Calculated properties

PBEsol predicts that PdZrGeSi in Pmn2₁, orthorhombic has a softest optical mode frequency at q = 0 (negative if unstable) of 62.13 cm-1.
r²SCAN predicts that IrLaGe₂Si in I4mm, tetragonal has a mean atomic volume of 19.4 A^3/atom.
PBEsol gives Cd₂SeS in Cmmm, orthorhombic a mean atomic volume of 27.8 A^3/atom.
PBEsol predicts that Ta₂Ba₂O₇ in C2/m, monoclinic has a θ_D from elastic constants of 223.0 K.
MACE-MPA-0 (machine-learned potential) gives CoPdFe₂Mn₂ in P2/m, monoclinic (remark: without LO-TO splitting) a highest Γ-point phonon frequency of 227 cm-1.
HSE06 predicts that RhPtB₂ in I-4m2, tetragonal (under 3 GPa) has an electronic density of states near the Fermi level (within about 0.2 eV) of 0.329 states/eV per atom and a ⟨v_F⟩ of 6.698 10⁵ m/s.
r²SCAN predicts that NiCoFe in I4mm, tetragonal has a mean atomic volume of 11.1 A^3/atom.
r²SCAN gives Zn₄PdY in R3m, rhombohedral a mean atomic volume of 16.6 A^3/atom.
HSE06 predicts that Cs₃ClBr₂ in P-3m1, trigonal has a calculated E_g of 5.55 eV.
PET-OMat-S+D3(BJ) (machine-learned potential) gives AlCoMn₂ in F-43m, cubic ((110) plane strained biaxially by -3%) a softest optical mode frequency at q = 0 (negative if unstable) of 247.3 cm-1.
HSE06 gives GaSnSr₂Si in Pm, monoclinic a calculated E_g of 0.00 eV.
r²SCAN gives Al₂SiTe in I-42d, tetragonal a C13 of 42.73 GPa, a C33 of 92.86 GPa, a C44 of 41.76 GPa, a Poisson's ratio from the Hill-averaged bulk and shear moduli of 0.261, a longitudinal sound velocity v_l (polycrystalline) of 5.587 km s⁻¹ and a v_t (polycrystal) of 3.176 km s⁻¹.
PBEsol gives Pt₂Pd₄Ge₃ in Amm2, orthorhombic a mean atomic volume of 14.9 A^3/atom.
PBEsol predicts that ZnNiY₂ in P4/mmm, tetragonal (lattice parameters set to Y₂AuZn values) has an electronic density of states near the Fermi level (within about 0.2 eV) of 0.654 states/eV per atom and a ⟨v_F⟩ of 4.553 10⁵ m/s.
HSE06+D3 gives AlHgSCl in P3m1, trigonal a mean atomic volume of 27.5 A^3/atom.
PBEsol predicts that Be₂Cd₂MgTe₅ in I-4m2, tetragonal ([001]–[110] shear strain: +1.12%) has a softest optical mode frequency at q = 0 (negative if unstable) of 29.35 cm-1, a mean clamped-ion dielectric constant of 7.652 and a directionally averaged long-wavelength refractive index of 2.766.
PBEsol gives GaK₃CsI₅ in P1, triclinic a mean atomic volume of 44.1 A^3/atom.
PBEsol+DMFT gives PtNiRh₄La₂B₂ in I4/mmm, tetragonal a largest local d moment surviving at long times in the paramagnet of 0.023 μB, a maximum equal-time d-shell moment of 1.203 μB and a mass enhancement factor of 1.095.
PET-OMat-S (machine-learned potential) predicts that WO3 in P-421m (-0.75% biaxial strain in the (100) plane) (remark: doubtful) has a mean atomic volume of 14.1 A^3/atom. Experiment gives unstrained WO3 (P21/c) a volume of 13.24 Å³/atom (diffraction).
r²SCAN predicts that ZrTa₅ in Cmmm, orthorhombic (lattice parameters set to Ta₅Nb values) (remark: without LO-TO splitting) has a highest Γ-point phonon frequency of 190 cm-1.
LDA predicts that O1-nickel dioxide ([1-100]–[0001] shear strain: +2.4%) (remark: doubtful: it relaxed to a cell whose proportions differ from the given one's by over 8%; without LO-TO splitting) has a highest Γ-point phonon frequency of 659 cm-1.
r²SCAN gives PbSn₃Cs₄Sb₄ in P3m1, trigonal ((10-10) plane strained biaxially by -2.4%) a mean atomic volume of 41.0 A^3/atom.
r²SCAN+D4 predicts that BaZnSi in P63/mmc has a mean atomic volume of 26.6 A^3/atom. Experiment gives it a volume of 26.90 Å³/atom (diffraction).
rigid-ion Morse (force field) predicts that ZnMg₂O₃ in P-6m2, hexagonal ((0001) plane strained biaxially by +2%) has an E_strain of 6.867 meV atom⁻¹ and an average in-plane stress (σ_xx + σ_yy)/2 (tensile > 0) of 4.686 GPa.
r²SCAN+D3(BJ)-ATM gives SnCaSrO₄ in Pmc2₁, orthorhombic a calculated E_g of 3.33 eV.
HSE06 predicts that Mg₄CaSrP₂As₂ in Cm, monoclinic has a calculated E_g of 2.04 eV.
HSE06 predicts that zinc diarsenide (ZnAs₂) in P-3m1, trigonal (remark: doubtful) has an electronic density of states near the Fermi level (within about 0.4 eV) of 0.335 states/eV per atom.
PBEsol gives ZrAl3-type Pd3In in I4/mmm a softest optical mode frequency at q = 0 (negative if unstable) of 104.9 cm-1.
HSE06 gives AgCsPo in P4/nmm, tetragonal a formation energy per atom of -0.63 eV per atom.
r²SCAN+rVV10 gives RbCd4P2Sb in R-3m a formation energy per atom of -0.26 eV per atom.
PBEsol gives GaBiTeSe in Cm a mean atomic volume of 27.4 A^3/atom.
r²SCAN predicts that CdCu₂SiSe₂Te₂ in C2, monoclinic has a D_calc of 5.629 g/cc, an average nearest-neighbor distance ⟨d_NN⟩ of 2.448 Å, an a of 12.72 Å, a b-axis lattice constant of 5.951 Å, a cell length c of 5.930 Å and a β (conventional cell) of 116.5 degrees.